Cs₂AuBr₇ [#139], (100) face, 11.9 Å thick film / r2SCAN meta-GGA / EA: 5.27 eV
ZnSe [#160], (11-20) face, 6.0 Å thick film / DFT-LDA / EA: 3.77 eV; vs expt.: ZnSe (F-43m): electron affinity = 4.09 eV (300 K)
Zn5Se2Te3 [Imm2], (100) surface, 8.3 Å film / rMS-RPBEl / EA: 3.30 eV
Sc₂InAlN₄ [#99], (110) face, 8.9 Å thick film / HSE06 hybrid DFT / EA: 2.33 eV
Sr₂CuCrO₃S [#129], (100) face, 9.7 Å thick film / r2SCAN meta-GGA / EA: 2.01 eV
GeS [P63mc], sheet, 1 layer / rVV10 (remark: doubtful) / EA: 4.23 eV; vs expt.: GeS (Pnma): electron affinity = 4.11 eV (photoemission ionisation energy minus band gap)
InAl₄As₄Sb [#160], (11-20) face, 8.3 Å thick film / HSE06 hybrid DFT / EA: 3.94 eV
RbAgH₂Br₄ [#23], (100) face, 9.2 Å thick film / r2SCAN meta-GGA / EA: 3.10 eV